Calculated properties

| compound | symmetry | case | observed | functional | remark | volume per atom [Å3/atom] |
|---|---|---|---|---|---|---|
| GaAl₃N₂P₂ | Pm, No. 6 | ε_[001] = +3%, uniaxial | - | DFT (LDA) | - | 14.8 |
| W₂OF₈ | C2/m, No. 12 | - | - | r²SCAN+rVV10 | - | 15.1 |
| NiAuIn₄ | P4/mmm, No. 123 | - | - | DFT (LDA) | - | 20.3 |
| Au₅Al | P4/mmm, No. 123 | - | - | DFT-HSE06 | doubtful: it relaxed to a cell whose proportions differ from the given one's by over 8% | 17.0 |
| ReNi₂ | Cmcm, No. 63 | - | - | optB86b-vdW | - | 11.9 |
| CaIn₃Al | I4mm, No. 107 | under 2 GPa | - | MACE-MPA-0 (machine-learned potential) | - | 25.8 |
| WTi₂Ru₅ | Fmm2, No. 42 | - | - | DFT-r2SCAN | - | 14.4 |
| Ba₃Sn₂O₇ | Cmmm, No. 65 | +1% (001) biaxial strain | - | DFT-r2SCAN | - | 16.0 |
| BaZrAg | P4/nmm | - | - | DFT-PBEsol | - | 29.3 |
| Y₂Rh₂In | Immm, No. 71 | - | - | r²SCAN+D3(BJ) | - | 20.9 |
| Cu₂ZnSnSe₂S₂ | P4̄2₁m, No. 113 | (2+2) SL | - | PET-OMAD-S (machine-learned potential) | - | 21.0 |
| NiAs-type ScTe | P63/mmc | -1% uniaxial strain along [1-100] | - | DFT (LDA) | - | 23.9 |
| Y4Si3Ge5 | C2 | - | - | DFT-PBEsol | - | 20.2 |
| Ir₂Rh₂Cu | Cm, No. 8 | under 5 GPa | - | PET-OMAD-S (machine-learned potential) | - | 13.1 |
| Li₂AlBS₄ | I4̄, No. 82 | - | - | optB86b-vdW | - | 17.3 |
| B8 BaO | - | -2% (112̄0) biaxial strain | - | DFT-PBEsol | - | 19.5 |
| Ba₂PdO₃ | Immm, No. 71 | - | volume = 17.39 Å³/atom (diffraction) | DFT-HSE06 | - | 17.4 |
| Mg₃HgS₄ | P4̄3m, No. 215 | under 3 GPa | - | GAM | - | 22.8 |
| Mg₂CdZnO₄ | P4̄m2, No. 115 | +2% (001) biaxial strain | - | SCAN | - | 12.8 |
| HfTaW2C4 | Cmmm | - | - | DFT-PBEsol | - | 10.8 |
| MnZrO₃ | R3̄, No. 148 | - | - | PET-OMat-S (machine-learned potential) | - | 12.7 |
| Cs₂SnF₃Br | I4mm, No. 107 | - | - | DFT-PBEsol | - | 29.5 |
| Ca₂ZnSi | Amm2, No. 38 | - | - | DFT-r2SCAN | - | 25.2 |
| rutile PbO₂ | - | - | volume = 13.88 Å³/atom (diffraction) | vdW-DF3-opt1 | - | 14.4 |
| Ca2Ag3In | Cm | - | - | HSE12s | - | 25.0 |
| CoPtSi4 | R-3m | - | - | DFT-PBEsol | - | 14.1 |
| Ti₂HfZn₃ | P4/mmm, No. 123 | - | - | r²SCAN+SOC | - | 16.0 |
| cubic perovskite BaTiO₃ | - | - | volume = 12.87 Å³/atom (diffraction) | DFT (LDA) | - | 12.2 |
| Ti₂W₂CN₃ | Pmm2, No. 25 | - | - | DFT-HSE06 | - | 10.0 |
| Mg3Zn2S3Se2 | R3m | - | - | SevenNet-0 (machine-learned potential) | - | 23.3 |
| ZnHfN₂ | I4̄2d, No. 122 | - | - | DFT-r2SCAN | - | 13.4 |
| Ti₄GaSn | C2/m, No. 12 | - | - | DFT-r2SCAN | - | 17.2 |